First-principles data

| Compound | Symmetry | Case | Functional | Remark | Result | measured |
|---|---|---|---|---|---|---|
| NiSb<sub>2</sub>Zn | P-3m1, no. 164 | on the lattice of AuNiSb2 | vdW-DF-C09 | - | density of electronic states g(E) within roughly 0.2 eV on either side of the Fermi level 0.429 states/eV per atom; average Fermi velocity 6.143 10⁵ m/s | - |
| N<sub>4</sub>TiW<sub>2</sub>Zr | P3m1, no. 156 | - | r²SCAN | - | volume per atom 10 Å³/atom | - |
| As<sub>2</sub>B<sub>3</sub>Sb | I-4m2, no. 119 | -2% biaxial strain in the (001) plane | r²SCAN | - | out-of-plane strain ε<sub>⊥</sub> for the (001) orientation 1.003 % | - |
| Se<sub>2</sub>V | R-3m, no. 166 | - | r2SCAN+D3(BJ) | - | net spin moment 0.4 μ_B/atom | - |
| C<sub>3</sub>In<sub>2</sub>N<sub>6</sub> | C2/m, no. 12 | - | GGA-PBEsol | - | conduction-band effective mass 0.58 m_e | - |
| Ga<sub>5</sub>IrZr<sub>3</sub> | P-62m, no. 189 | - | optB88-vdW | - | volume per atom 18 Å³/atom | - |
| LaSb<sub>2</sub>Zn<sub>2</sub>Zr | P-3m1, no. 164 | - | SevenNet-0 (machine-learned potential) | - | elastic stiffness c11 97.84 GPa; elastic stiffness c12 79.96 GPa; elastic stiffness c13 63.61 GPa; elastic stiffness c33 81.38 GPa; elastic stiffness c44 14.25 GPa | - |
| Co<sub>2</sub>Ge<sub>2</sub>In | P-3m1, no. 164 | - | TM | - | formation energy per atom -0.1 eV per atom | - |
| LuIr | P63/mmc | - | PET-OMat-S (machine-learned potential) | - | Hill-averaged shear modulus G<sub>H</sub> 42.51 GPa; polycrystalline Young's modulus (Hill) 114.0 GPa; elastic stiffness c11 154.5 GPa; elastic stiffness c12 86.33 GPa; elastic stiffness c13 92.08 GPa; elastic stiffness c33 252.7 GPa | - |
| CaGa<sub>2</sub>Pt<sub>2</sub>Sr | P-3m1, no. 164 | - | HSE | - | formation energy per atom -0.9 eV per atom | - |
| MoN<sub>3</sub>NbZr | P6<sub>3</sub>22, no. 182 | - | HSE | - | calculated E<sub>g</sub> 0.0 eV | - |
| cubic antiperovskite Ca<sub>3</sub>GeO | - | - | r²SCAN | - | volume per atom 21 Å³/atom | volume 21.14 Å³/atom (diffraction) |
| Hf<sub>2</sub>InN | R-3m, no. 166 | - | HSE | - | θ<sub>D</sub> from elastic constants 353.4 K | - |
| TaS2F | Imma | - | SevenNet-0 (machine-learned potential) | - | Hill-averaged shear modulus G<sub>H</sub> 42.12 GPa; polycrystalline Young's modulus (Hill) 108.9 GPa; ν (Hill average) 0.293; v<sub>L</sub> (polycrystal) 5.576 km/s; aggregate shear-wave velocity V<sub>S</sub> 3.018 km/s; θ<sub>D</sub> from elastic constants 349.1 K | - |
| AgCdPtZn | P4mm, no. 99 | - | HSE | doubtful: it relaxed to a cell whose proportions differ from the given one's by over 8% | calculated E<sub>g</sub> 0.0 eV | - |
| Nb6PdAu | Pm-3 | - | PET-OMAD-S (machine-learned potential) | - | Hill-averaged shear modulus G<sub>H</sub> 62.16 GPa; polycrystalline Young's modulus (Hill) 167.0 GPa; highest Γ-point phonon frequency of the simulation cell 239.2 1/cm; mixing energy relative to Nb<sub>3</sub>Au and Nb<sub>3</sub>Pd in the Pm-3n structure 1.476 meV/atom; ν (Hill average) 0.344; v<sub>L</sub> (polycrystal) 4.999 km/s | - |
| Ge<sub>5</sub>Pb<sub>3</sub> | R3m, no. 160 | - | rSCAN | - | density of electronic states g(E) within roughly 0.2 eV on either side of the Fermi level 0.334 states/eV per atom | - |
| TaTi<sub>3</sub> | I4/mmm, no. 139 | - | r²SCAN | - | formation energy per atom 0.1 eV per atom | - |
| 15R-SZn | R3m, no. 160 | -4.5% uniaxial strain along [1-100], other dimensions held | DSH | - | calculated min. direct gap 4.058 eV | unstrained SZn (zincblende, F-43m): band gap 3.68 eV (300 K) |
| ordered InGa₀.₅Al₀.₅O₃ | No. 187 | - | r²SCAN | without LO-TO splitting | top zone-centre optical mode 743 1/cm | - |
| Bi<sub>2</sub>Te<sub>3</sub> | I4<sub>1</sub>md, no. 109 | - | GGA-PBEsol | - | formation energy per atom 0.0 eV per atom | Bi2Te3 (R-3m): formation enthalpy -77.4 kJ/mol (298 K) |
| H<sub>2</sub>NNa | P-42<sub>1</sub>m, no. 113 | -1% biaxial strain in the (001) plane | PET-OMat-S+D3(BJ) (machine-learned potential) | without LO-TO splitting | top zone-centre optical mode 3301 1/cm | unstrained H2NNa (Fddd): highest zone-centre phonon 3258 cm⁻¹ (powder, 295 K, Raman spectroscopy) |
| MgNbI4 | R-3m | - | rVV10 | - | density of electronic states g(E) within roughly 0.2 eV on either side of the Fermi level 0.508 states/eV per atom; Hill-averaged shear modulus G<sub>H</sub> 12.52 GPa; polycrystalline Young's modulus (Hill) 31.96 GPa; elastic stiffness c11 53.07 GPa; elastic stiffness c12 14.92 GPa; elastic stiffness c13 12.30 GPa | - |
| AlGa<sub>2</sub>N<sub>2</sub>P | P3m1, no. 156 | - | MACE-MPA-0 (machine-learned potential) | - | formation energy per atom -0.5 eV per atom | - |